How well do first-principles methods describe Pb4La2O7 (P-1)?

Volume
- calculated, HSE06 hybrid DFT: 21.07 Å³/atom
- calculated, r2SCAN+rVV10: 19.42 Å³/atom
- measured: 19.57 Å³/atom (293 K, diffraction)